First-principles data

InAl5N6 (space group P3m1); GGA-PBE; volume: 11.5 Å³/atom
PbZrO₃ (space group P4mm), -1.5% isotropic strain within the (001) plane; PET-MAD-S 1.6 (machine-learned potential); volume: 14.4 Å³/atom [experimental value: unstrained PbZrO3 (Pbam): volume = 14.25 Å³/atom (300 K, diffraction)]
PdCoOSe (space group R3m), under uniaxial strain of -1.5% in the [0001] direction; CHGNet 0.3.0 (machine-learned potential); volume: 14.8 Å³/atom
HfSnCl₈ (space group P2); PBE+D3(BJ); volume: 27.4 Å³/atom
Ga₅AlSb₆ (space group P3m1); GGA-PBEsol; volume: 28.7 Å³/atom
Mg2STe (space group P3m1), -1% biaxial strain in the (11-20) plane; GGA-PBEsol; volume: 27.2 Å³/atom
Al₃NPAs (space group P3m1); GGA-PBEsol; volume: 17.5 Å³/atom
nitratine (NaNO₃) (space group R3̄c), +2.4% isotropic strain within the (0001) plane; GGA-PBEsol; volume: 12.7 Å³/atom [experimental value: unstrained NaNO3 (R-3c): volume = 12.28 Å³/atom (diffraction)]